Mg4Sn3GeAs8 (space group P1, No. 1) was studied in LDA (remark: doubtful: it includes the strain energy of another functional's geometry), where its enthalpy of formation equals -0.2 eV atom⁻¹. SnSiC (space group P-3m1, No. 164) (-3% uniaxial strain along [1-100]) was studied in r²SCAN, where its lowest optical-branch frequency at the BZ center (negative for an imaginary mode) equals 78.82 cm⁻¹. SbVO4 (space group I41/amd, No. 141) was studied in LDA, where its enthalpy of formation equals -2.2 eV atom⁻¹. Al2CO (space group R-3m, No. 166) (+2% biaxial strain in the (11-20) plane) was studied in MACE-MPA-0 (machine-learned potential), where its lowest optical-branch frequency at the BZ center (negative for an imaginary mode) equals 117.2 cm⁻¹. Cu2O (space group Pn-3m) (+3% biaxial strain in the (111) plane) was studied in GGA-PBEsol, where its computed energy gap equals 0.5 eV. As measured, unstrained Cu2O (Pn-3m) has a band gap of 2.2 eV (direct). Ba2CdSb2 (space group Cmc21, No. 36) was studied in HSE, where its enthalpy of formation equals -1.0 eV atom⁻¹. Sr2BiO2 (space group I4/mmm) was studied in GGA-PBEsol, where its N(E) within ~0.2 eV of EF equals 0.553 states/eV per atom. Within LDA, Cs2KRbAu2P2 (space group Pm) (at 8 GPa) is found to have a computed lowest direct band-gap energy E_dir of 0.325 eV. YAuF6 (space group R-3, No. 148) was studied in r²SCAN (remark: doubtful: it relaxed to a cell whose proportions differ from the given one's by over 8%), where its computed energy gap equals 0.0 eV. Within r²SCAN, MgCu2SiS2Se2 (space group C2) is found to have a hole effective mass (harmonic mean over directions) of 0.606 m0. K3VS2Se2 (space group Cmm2, No. 35) was studied in GGA-PBEsol, where its enthalpy of formation equals -1.0 eV atom⁻¹. KNa2InCl6 (space group R-3, No. 148) was studied in GGA-PBEsol (remark: without LO-TO splitting), where its ω_max(Γ) equals 269 cm⁻¹. Within PET-OMAD-S (machine-learned potential), In2Al2N3As (space group Pm, No. 6) is found to have an enthalpy of formation of -0.4 eV atom⁻¹. Within WC, YScIn2N4 (space group P2/m, No. 10) is found to have an average electron effective mass of 0.23 m0. CdTl2SiSe4 (space group I-42m, No. 121) was studied in GGA-PBEsol (remark: doubtful), where its mean high-frequency relative permittivity equals 9.692 and its directionally averaged long-wavelength refractive index equals 3.113. Within HSE, In4AlN3Sb2 (space group Imm2, No. 44) is found to have an average volume per atom of 21 Å³/atom. Within MS-B86bl, Cu2ZnCl4 (space group P-42m, No. 111) is found to have an average volume per atom of 23 Å³/atom. Within PBEsol+U, BaFeAsO6 (space group P312, No. 149) (remark: not the ground state) is found to have a hole effective mass (harmonic mean over directions) of 2.629 m0 and a largest atomic spin magnetic moment of 2.846 μB. BaNb2O6 (space group Pbam, No. 55) was studied in HSE, where its computed lowest direct band-gap energy E_dir equals 4.720 eV. In the lab, BaNb2O6 (C2221) shows a band gap of 3.77 eV (powder, diffuse reflectance). Within r2SCAN+D3(BJ), WSeTe (space group C2/m, No. 12) is found to have a computed energy gap of 0.0 eV. Fe2P-type Pd2Ge (+3% biaxial strain in the (0001) plane) was studied in r²SCAN, where its N(E) within ~0.2 eV of EF equals 0.238 states/eV per atom, its strain energy equals 8.484 meV per atom and its average in-plane normal stress (+ tensile, − compressive) equals 2.220 GPa. CaSn2S3 (space group P-3m1) (on the lattice of CaSn2Se3) was studied in r²SCAN, where its computed lowest direct band-gap energy E_dir equals 0.938 eV. Within HSE06+BSE, GaAlN2 (space group P4/nmm, No. 129) (+3% shear strain between [110] and [001]) is found to have a BSE refractive index at 589 nm of 2.483. Within GGA-PBEsol, Ge2Sb2O (space group Cmc21, No. 36) is found to have a N(E) within ~0.2 eV of EF of 0.180 states/eV per atom.